First-principles data

Formula; Space group; System; Functional; Remark; Result; experiment
InGaB2P2Sb2; P3m1; 1 + 1 superlattice; LDA; -; formation energy from the elements 0.1 eV per atom; -
BiTeF; P63mc; -; PET-MAD-S 1.6 (machine-learned potential); -; formation energy from the elements -1.2 eV per atom; -
Bi2Te2Se; -; two-dimensional structure, bilayer, one layer rotated by 180°, Te directly above Te; HSE; -; E_vac − E_VBM 5.5 eV; -
palladium (Pd); Fm-3m; -; CHGNet 0.3.0 (machine-learned potential); -; atomic volume 15 Å³ per atom; volume = 14.71 Å³/atom (diffraction)
BiSbSe2Te; -; sheet, two layers, turned 180°, Se over Sb; r2SCAN+D3(BJ); -; electron affinity 4.6 eV; -
L10 CuNi; P4/mmm; 1 + 1 superlattice; GGA-PBE; -; "ρ 8.938 g/cm3; average nearest-neighbour interatomic distance 2.510 Å; lattice constant a 2.510 Å; length of lattice vector c 3.606 Å; mean nearest-neighbour (NN) distance of nickel for a coordination number of 12 2.523 Å; mean nearest-neighbour (NN) distance of copper for a coordination number of 12 2.523 Å"; -
Y2Au2SnGe; P3m1; superlattice period 2 + 2; GGA-PBE; -; atomic volume 23 Å³ per atom; -
hcp platinum; -; -; GGA-PBEsol; -; atomic volume 15 Å³ per atom; Pt (Fm-3m): volume = 15.08 Å³/atom (diffraction)
Mo2W2SeTe7; Pm; 1 + 1 superlattice; rev-vdW-DF2; -; formation energy from the elements -0.2 eV per atom; -
Li2CuAgF4; P-3m1; superlattice period 2 + 2; GGA-PBE; -; formation energy from the elements -2.0 eV per atom; -
Pt2CuAl; P4/mmm; -; GGA-PBEsol; doubtful: it includes the strain energy of another functional's geometry; formation energy from the elements -0.7 eV per atom; -
boron phosphide (BP); -; two-dimensional structure, 2L, θ = 180°, B-over-hollow registry; LDA; -; E_vac − E_VBM 4.8 eV; -
V3Mn3Sn2; P-6m2; -; GGA-PBE; doubtful: it includes the strain energy of another functional's geometry; formation energy from the elements 0.0 eV per atom; -
tin disulfide (SnS2); -; two-dimensional structure, bilayer, one layer rotated by 180°, S directly above S; PBE+D3(BJ); -; "lattice constant a 3.660 Å; average nearest-neighbour interatomic distance 2.584 Å; thickness d from the bottommost to the topmost atom 9.581 Å; center-to-center interlayer distance 6.606 Å"; -
1T-titanium diselenide; P-3m1; -; PBE+D3(BJ); -; calculated E_g 0.0 eV; band gap = 0.08 eV (1T, normal state (1x1x1), 300 K, ARPES)
YAuGe; P63mc; -; GGA-PBE; doubtful; electronic DOS in a window of about ±0.4 eV centered on the Fermi energy 0.192 states/eV per atom; -